Calculated properties

When CaCrO4 (I41/amd) is measured, the volume is 13.89 Å³/atom (diffraction). zircon-type calcium chromate was studied in r2SCAN+U, where its volume equals 13.6 Å³ per atom.
Within r2SCAN+rVV10, rhombohedral InBiSe3 (R3m) is found to have a volume of 27.2 Å³ per atom.
Within r2SCAN+rVV10, orthorhombic Cu2SiS3 (Cmc2_1) is found to have a volume of 17.2 Å³ per atom.
Within r2SCAN meta-GGA, Y2CuAl3 (Cm) is found to have a volume of 20.3 Å³ per atom.
Within r2SCAN meta-GGA, rhombohedral AlZnAsS (R3m) is found to have a volume of 21.3 Å³ per atom.
tetragonal GaCuSiSe4 (I-4) was studied in r2SCAN meta-GGA, where its volume equals 23.3 Å³ per atom.
Within r2SCAN meta-GGA, monoclinic NbEuBa2O6 (C2/m) is found to have a volume of 15.5 Å³ per atom.
In experiments on KCl (Fm-3m), the volume is 31.08 Å³/atom (298 K, diffraction). rock-salt potassium chloride (Fm-3m) was studied in r2SCAN+rVV10, where its volume equals 30.3 Å³ per atom.
rhombohedral ZrAg2TeO6 (R-3) was studied in r2SCAN meta-GGA, where its volume equals 12.3 Å³ per atom.
In the lab, CuBa2O2Cl (R-3m) shows a volume of 24.99 Å³/atom (diffraction). Within HSE06 hybrid DFT, rhombohedral CuBa2O2Cl (R-3m) is found to have a volume of 25.1 Å³ per atom.
In the lab, GeTe (Fm-3m) shows a volume of 27.27 Å³/atom (diffraction). γ-GeTe (Pnma) was studied in r2SCAN+rVV10, where its volume equals 26.7 Å³ per atom.
Within r2SCAN meta-GGA, orthorhombic Fe6BC (Pmc2_1) is found to have a volume of 9.7 Å³ per atom.